Simulation summary

| compound | symmetry | functional | remark | E_f [eV per atom] | experimental value |
|---|---|---|---|---|---|
| AlGa2SbTe3 | #8 | r2SCAN+SOC | - | -0.4 | - |
| FeGa3 | P42/mnm | PET-OMat-S+D3(BJ) (machine-learned potential) | - | -0.3 | formation enthalpy -99.2 kJ/mol (powder, 298 K, direct synthesis calorimetry) |
| TiPdP | P-62m | r2SCAN+rVV10 | - | -1.0 | - |
| Sc6N3S2O | C2/m | DFT (LDA) | doubtful: it includes the strain energy of another functional's geometry | -2.6 | - |
| WV5N6 | #189 | SCAN+rVV10 | doubtful: it includes the strain energy of another functional's geometry | -1.3 | - |
| LiAu4Ni | #123 | DFT-r2SCAN | - | -0.1 | - |
| InAsO4 | #141 | DFT (LDA) | - | -1.6 | InAsO4 (phase not stated): formation enthalpy -233.8 kcal/mol, or -1.69 eV/atom (298 K) |
| RuTa3 | #225 | OFR2 | doubtful: it includes the strain energy of another functional's geometry | -0.2 | - |
| AgAuBr6 | #149 | DFT (LDA) | - | -0.4 | - |
| KAuI2 | P63/mmc | PET-MAD-S 1.6 (machine-learned potential) | doubtful: it relaxed to a cell whose proportions differ from the given one's by over 8% | -0.9 | - |
| Y2Sb | #129 | DFT-PBEsol | - | -0.9 | - |
| AgAs | #164 | DFT-HSE06 | doubtful: it includes the strain energy of another functional's geometry | 0.2 | - |